Experimentally, Cd3(BO3)2 (Pnnm) has a volume of 11.70 Å³/atom (290 K, diffraction). r2SCAN+rVV10 predicts that Cd3(BO3)2 (cadmium orthoborate) (R-3c) has a volume of 11 Å³/atom.
r²SCAN gives Li2GeF6 (lithium hexafluorogermanate) (P-31m) an enthalpy of formation of -3.0 eV per atom.
r²SCAN gives Ca2CuZn2P3 (P63/mmc) a m_h* along the heaviest direction of 2.55 mₑ, a separation ΔE between the top valence band and the next lower band at the hole band edge of 0.00 eV, a minimum energy separation to the next conduction band for states near the CBM of 0.00 eV, a minimum VB1–VB2 splitting over states near the VBM of 0.00 eV and a mean effective mass m* of the heavier charge carrier of 0.54 mₑ.
r²SCAN predicts that Rb3AgO2 (Ibam) has a total magnetic moment per atom of 0.0 μB per atom.
HSE06 predicts that InAlTeO6 (P312) has a calculated direct gap E_g^dir of 4.13 eV, a crystal density of 6.12 g cm⁻³ and an energy above the convex hull of competing phases of 10 meV atom⁻¹.
r2SCAN+rVV10 gives CsYCdSe3 (Cmcm) an average electron effective mass of 0.60 mₑ.
r2SCAN+U predicts that Li5VOF5 (P4/mmm) has a largest local moment of 2.15 μB, a saturation magnetisation μ_0M_s of 0.00 T and an energy change from FM to the most stable non-FM ordering of -213 meV per magnetic atom.
HSE06 gives Na2ZnS2 (Ibam) a calculated direct gap E_g^dir of 3.63 eV.
r²SCAN gives CaMg2Cd2 (P4/mbm) a total magnetic moment per atom of 0.0 μB per atom.
Experimentally, LiZnSb (GaGeLi type, P63mc) has a density of 5.222 g/cm³. HSE06 gives LiZnSb (lithium zinc antimonide) (F-43m) a calculated direct gap E_g^dir of 1.51 eV, a crystal density of 5.00 g cm⁻³ and an energy above the convex hull of competing phases of -51 meV atom⁻¹.
r²SCAN gives KLi2NbS4 (I-42m) a volume of 24 Å³/atom.
Experimentally, Y3Al5O12 (Ia-3d) has a formation enthalpy of -3.719 eV/atom (298 K, calorimetry). r²SCAN predicts that yttrium aluminum garnet (YAG) has an enthalpy of formation of -3.6 eV per atom.
r2SCAN+rVV10 predicts that ordered Ba2NBr0.8Cl0.2 (R-3m) has a crystal density of 5.24 g cm⁻³, an energy above the convex hull of competing phases of 0 meV atom⁻¹ and a cohesive energy per atom of 4.20 eV per atom.
r²SCAN predicts that YBeAl3 (I4mm) has a ρ(300 K) of 25 uOhm cm.
r2SCAN+rVV10 predicts that Zn2AlSbSe2 (P3m1) has an enthalpy of formation of -0.6 eV per atom.
r²SCAN gives VAlB4 (P6/mmm) an enthalpy of formation of -0.4 eV per atom.
Measurements on TlSbS2 (P-1) find a volume of 26.66 Å³/atom (diffraction). r²SCAN predicts that TlSbS2 (thallium antimony sulfide) (P21) has a volume of 30 Å³/atom.
rev-vdW-DF2 predicts that GeICl (Pmmn) has a calculated direct gap E_g^dir of 1.63 eV.
r2SCAN, harmonic gives Sc3BN (P3m1) a lowest Γ-point optical phonon frequency (r2SCAN, negative if imaginary) of 139 cm⁻¹, a highest q = 0 phonon frequency from the analytic part of the r2SCAN dynamical matrix of 597 cm⁻¹, a r2SCAN frequency of the softest cell-doubling mode (imaginary shown as negative) of 54 cm⁻¹, a r2SCAN most negative phonon frequency (0 if no imaginary modes) of 0 cm⁻¹, a phonon cutoff frequency from r2SCAN of 597 cm⁻¹ and a mean vibrational frequency from the r²SCAN functional of 311 cm⁻¹.
When PbCl2 (Pnma) is measured, the density is 5.85 g/cm³ (specific gravity) and the cohesive energy is 2.7 eV per atom. r2SCAN+rVV10 predicts that orthorhombic lead(II) chloride has a crystal density of 5.97 g cm⁻³, an energy above the convex hull of competing phases of -754 meV atom⁻¹ and a cohesive energy per atom of 3.37 eV per atom.
r²SCAN gives Ba2ThSnO6 (R-3) an average electron effective mass of 0.58 mₑ.
In experiments on CsSnCl3 (Pm-3m), the optical gap is 2.83 eV (at room temperature, by diffuse reflectance, on a powder). HSE06 gives cubic perovskite cesium tin trichloride a calculated band gap of 1.1 eV.
r2SCAN+U predicts that Li2CoO3 (Cmc21) has a largest local moment of 2.91 μB, a saturation magnetisation μ_0M_s of 0.00 T and an energy change from FM to the most stable non-FM ordering of -196 meV per magnetic atom.
rev-vdW-DF2 gives Li4H3 (R3m) a crystal density of 0.76 g cm⁻³, an energy above the convex hull of competing phases of 41 meV atom⁻¹ and a DOS at E_F of 0.07 per eV per atom.